First-principles data

L12 GeMn₃ [Pm3̄m, #221] was studied in r2SCAN meta-GGA, where its B0 equals 118 GPa. In the lab, GeMn3 (hexagonal kagome, antiferromagnetic, P63/mmc) shows a bulk modulus of 65.9 GPa (single crystal, 300 K, resonant ultrasound spectroscopy).
Within r2SCAN meta-GGA, monoclinic H₈N₂S₂Sn₄ [C2/c, #15] (-2% (001) biaxial strain) is found to have a calculated minimum direct band gap of 1.987 eV.
orthorhombic AlGaIn₂N₄ [Imm2, #44] (under biaxial strain of +2% in the (001) plane, other dimensions fixed) was studied in DFT (PBEsol) (remark: doubtful: the gap is so narrow that the bands may be inverted), where its electron band mass equals 0.10 m0.
rhombohedral Al₃In₄P₄Sb₃ [R3m, #160] was studied in HSE06 hybrid DFT, where its calculated electronic band gap equals 0.28 eV.
Within GAM, Zr5TaGe4 [P4/m] (+1% biaxial strain in the (001) plane) is found to have a strain energy Es of 2.799 meV atom⁻¹ and a mean in-plane stress σ∥ (positive = tensile) of 2.500 GPa.
Within M06-2X, cubic F₄Ge [I4̄3m, #217] is found to have a calculated minimum direct band gap of 12.59 eV.
Within HSE06 hybrid DFT, hexagonal Au₂Lu [P6/mmm, #191] (under uniaxial strain of +3.6% in the [0001] direction) is found to have a lowest zone-centre optic mode frequency (negative when imaginary) of 41.72 cm^-1.
Within r2SCAN meta-GGA, orthorhombic PbSe₂Zn [Pmc2₁, #26] is found to have an electron band mass of 0.50 m0.
Within HSE06 hybrid DFT, Cs2Ag2ZrSe4 [C222] (C222 order with 50% unlike pairs) is found to have a relative energy taking the C222 atomic ordering with 100% unlike-species pairs as zero of 46.37 meV atom⁻¹.
Within rMS-RPBEl, cubic LaN₂ [Fm3̄m, #225] is found to have a volume per atom of 16.6 Å³ per atom.
Within HSE06 hybrid DFT, trigonal NiRh₅ [P3̄m1, #164] is found to have a total magnetic moment per atom of 0.21 μB/atom.
Within DFT (PBEsol), trigonal Cu₄In₃Ni₄Pd [P3m1, #156] (under an applied pressure of 9 GPa) is found to have a volume per atom of 12.7 Å³ per atom.
Within GW (G₀W₀@HSE06), MgZn2HgS4 [I-4] is found to have a calculated minimum direct band gap of 3.080 eV.
Within MACE-MPA-0 (machine-learned potential), cubic CaKO₆Ta₂ [Fm3̄m, #225] (at the lattice parameters of KBaTa₂O₆) is found to have a polycrystalline longitudinal sound velocity of 6.131 km s⁻¹, a polycrystalline transverse sound velocity of 3.447 km s⁻¹ and a θD from the mean sound velocity of 478.2 K.
tetragonal F₅NiRb₂ [P4/mmm, #123] (opposite spins on successive (100) layers) was studied in r2SCAN meta-GGA, where its volume per atom equals 17.9 Å³ per atom.
Within HSE06 hybrid DFT, Cd3HgTe4 [Fmm2] is found to have an electron band mass of 0.07 m0.
monoclinic Cu₂HgSSe₃Si [Cm, #8] was studied in r2SCAN meta-GGA, where its volume per atom equals 21.7 Å³ per atom.
monoclinic Mo₇Nb₃ [C2/m, #12] was studied in r2SCAN meta-GGA, where its volume per atom equals 16.3 Å³ per atom.
Within DFT (PBEsol), cubic GaIrRhZn [F4̄3m, #216] is found to have a N(E) within ~0.2 eV of EF of 0.249 states/eV per atom, a Fermi velocity averaged over the Fermi surface of 8.981 10⁵ m/s, a polycrystalline shear modulus in the Voigt-Reuss-Hill approximation of 100.4 GPa, a polycrystalline Young's modulus (Hill) of 263.1 GPa, an elastic stiffness constant C11 of 336.8 GPa and an elastic stiffness constant C12 of 177.2 GPa.
hexagonal BiPd₂Te [P6̄m2, #187] (under uniaxial strain of -2.4% in the [11̄00] direction) was studied in MACE-MPA-0 (machine-learned potential), where its strain energy Es equals 2.253 meV atom⁻¹ and its σ_uniaxial (tensile > 0) equals -1.292 GPa.
Within optB88-vdW, tetragonal AgCu₃Sn₃ [I4mm, #107] (remark: doubtful: it includes the strain energy of another functional's geometry) is found to have a formation energy of 0.12 eV atom⁻¹.
tetragonal CsCuF₃ [P4/mbm, #127] was studied in HSE06 hybrid DFT, where its volume per atom equals 17.1 Å³ per atom.
Within MS0, rhombohedral Al₃GaN₇Sc₃ [R3m, #160] is found to have an electron band mass of 0.48 m0.
tetragonal CoCuNi₂Pd₄ [P4mm, #99] was studied in DFT-LDA, where its N(E) within ~0.2 eV of EF equals 1.283 states/eV per atom, its DOS spin polarization near EF equals -67.38 % and its maximum spin magnetic moment on a single atom equals 1.888 μB.
Within PET-MAD-S 1.6+D3(BJ) (machine-learned potential), monoclinic C₆H₄S₄ [P2₁/c, #14] (under an applied pressure of 6 GPa) is found to have a lowest zone-centre optic mode frequency (negative when imaginary) of -40.69 cm^-1.
BaSrH2Br4 [P1] (P1 order with 67% unlike pairs) was studied in PET-OMat-S (machine-learned potential), where its polycrystalline shear modulus in the Voigt-Reuss-Hill approximation equals 7.41 GPa, its polycrystalline Young's modulus (Hill) equals 19.42 GPa, its maximum phonon frequency at Γ (simulation cell) equals 4233 cm^-1, its total-energy difference E − E(ordered Pm) equals 0.921 meV atom⁻¹, its VRH Poisson's ratio equals 0.311 and its polycrystalline longitudinal sound velocity equals 2.651 km s⁻¹.
tetragonal Co₄InSc₅ [P4/mmm, #123] was studied in vdW-DF-cx (remark: doubtful), where its N(E) within ~0.2 eV of EF equals 0.508 states/eV per atom and its DOS spin polarization near EF equals 26.31 %.
monoclinic Se₄WZn [C2/c, #15] was studied in r2SCAN+rVV10, where its volumetric mass density equals 6.248 g cm⁻³, its mean nearest-neighbour distance equals 2.410 Å, its unit-cell edge length a equals 7.737 Å, its cell parameter along the b axis equals 17.26 Å, its cell length c equals 5.841 Å and its β (conventional cell) equals 129.6 degrees.
tetragonal Cu₄EuSn₂ [I4/mcm, #140] was studied in PET-OMat-S (machine-learned potential), where its elastic stiffness constant C44 equals 29.39 GPa, its VRH Poisson's ratio equals 0.351, its polycrystalline longitudinal sound velocity equals 3.715 km s⁻¹, its polycrystalline transverse sound velocity equals 1.778 km s⁻¹ and its θD from the mean sound velocity equals 225.3 K.
orthorhombic CoGeMn was studied in SevenNet-l3i5 (machine-learned potential), where its formation energy equals -0.24 eV atom⁻¹.
Within PET-OMat-S (machine-learned potential), rhombohedral InLiS [R3̄m, #166] is found to have a lowest zone-centre optic mode frequency (negative when imaginary) of -192.5 cm^-1.
cubic HgS [Pm3̄m, #221] was studied in rSCAN, where its volume per atom equals 20.4 Å³ per atom. Experiment gives HgS (F-43m) a volume of 25.05 Å³/atom (diffraction).